Computed values

* K2SrNi2S4 in C2/m: r2SCAN net moment 0.4 μB per atom
* Heusler TaCo2Al: M06-SX net moment 0.5 μB per atom [observed: saturation moment per atom = 0.375 μB]
* VWSe2Te2 in P3m1: rVV10 net moment 0.1 μB per atom
* eta-Mn3N2 in I4/mmm, +1.5% biaxial strain in the (001) plane: HSE06 net moment 0.0 μB per atom
* Fe7Ni in Im-3m: HSE06 net moment 2.6 μB per atom
* CoPt5 in P-62m: r2SCAN net moment 0.7 μB per atom
* PrCoSi in P4/nmm: LDA+SOC (remark: 4f moments left out) net moment 0.1 μB per atom
* MgVO2 in C2/m, uniaxial strain ∥ [100]: +1%: PBEsol net moment 0.0 μB per atom